GdPdAl, film with its surfaces parallel to the (10-10) planes, about 12 Å thick, with lutetium in place of the outermost gadolinium by DFT-r2SCAN → calculated E_gap 0.0 eV
TaNb7 (I4/mmm), (100) surface, 6.9 Å film by r2SCAN+SOC → calculated E_gap 0.0 eV
orthorhombic TaMo2ReSe8 (Pmm2) by PBEsol+SOC → calculated E_gap 0.0 eV
triclinic Hg6ZnCdTe8 (P1) by HSEsol → calculated E_gap 0.2 eV
monoclinic Nb2VSe4 (C2/m) by PBEsol+DMFT (remark: not the ground state) → calculated E_gap 0.0 eV
cubic MgZrRhZn (F-43m) by r2SCAN-L → calculated E_gap 0.0 eV
tetragonal Hf3TaFe4 (P4/mmm) by r2SCAN+rVV10 → calculated E_gap 0.0 eV
LaCu2SnSb, film with its surfaces parallel to the (110) planes, t_film ≈ 9 Å, surface ∥ parent {100}_tet, Zn replacing the outermost Cu by DFT-HSE06 → calculated E_gap 0.0 eV
monoclinic TaCo (P21/m) by DFT-PBEsol → calculated E_gap 0.0 eV
KNaZnO2 (C2/c), (001) surface, 8.9 Å film by SCAN+rVV10 → calculated E_gap 2.0 eV
tetragonal V5WRu4(110) surface (P4/mmm), d_slab = 6.3 Å by DFT-HSE06 → calculated E_gap 0.0 eV
triclinic Pb10TeSSe8 (P-1) by WC → calculated E_gap 0.3 eV
orthorhombic BaZnSe2(001) surface (Pnma), d_slab = 15.2 Å by DFT-PBEsol → calculated E_gap 1.5 eV
cubic Fe7InN2 (Fm-3m) by PBEsol+SOC → calculated E_gap 0.0 eV
tetragonal Ta2Rh(100) surface (I4/mcm), d_slab = 12.5 Å by DFT-PBEsol → calculated E_gap 0.0 eV
tetragonal ScHfPd6 (P4/mmm) by DFT-HSE06 → calculated E_gap 0.0 eV
rhombohedral Rh2Pd3(0001) surface (R-3m), d_slab = 11.1 Å by DFT-HSE06 → calculated E_gap 0.0 eV
tetragonal V5Si3(101) surface (I4/mcm), d_slab = 8.4 Å by DFT-HSE06 → calculated E_gap 0.0 eV; vs experiment: bulk V5Si3 (I4/mcm): band gap 0 eV (metallic, no gap)
NbSe (P-6m2) by MS-PBEl → calculated E_gap 0.0 eV
tetragonal ordered Ga0.4Al0.6Sb(100) surface (I-4m2), d_slab = 4.3 Å by HISS → calculated E_gap 2.1 eV
orthorhombic Sn2SbSe4 (Fdd2) by r2SCAN+rVV10 → calculated E_gap 0.0 eV
monoclinic ordered MoSe0.5S1.5 (Pm), two-dimensional (2D) nanosheet, 2-layer by mTASK → calculated E_gap 1.4 eV; vs experiment: MoSe0.5S1.5 (alloy, P63/mmc): optical gap 1.79 eV (1 layer, photoluminescence)
tetragonal In2GaAs2Sb (I-4m2) by vdW-DF2 → calculated E_gap 0.0 eV
rhombohedral Ge2O3 (R-3) by GW (G₀W₀@PBEsol) → calculated E_gap 4.2 eV
Ra2SrCd6As6 (P-31m) by LAK → calculated E_gap 0.9 eV
orthorhombic CuMoO4(110) surface (Cmcm), d_slab = 4.8 Å by HISS → calculated E_gap 4.4 eV
monoclinic Ca2WO5(001) surface (C2), d_slab = 21.5 Å by DFT-HSE06 → calculated E_gap 5.0 eV
tetragonal Sc3CuAl2(101) surface (P4/mmm), d_slab = 15.3 Å by DFT-PBEsol → calculated E_gap 0.0 eV
monoclinic Ca2Mn2P2N (C2/m) by DFT-PBEsol → calculated E_gap 0.0 eV
cubic TiNiCuAl(110) surface (F-43m), d_slab = 4.2 Å by DFT (LDA) → calculated E_gap 0.0 eV
Na2O (P-3m1) by B3PW91 → calculated E_gap 2.0 eV
monoclinic Pb2Sn2SeTe3(010) surface (C2/m), d_slab = 11.1 Å by DFT-HSE06 → calculated E_gap 0.3 eV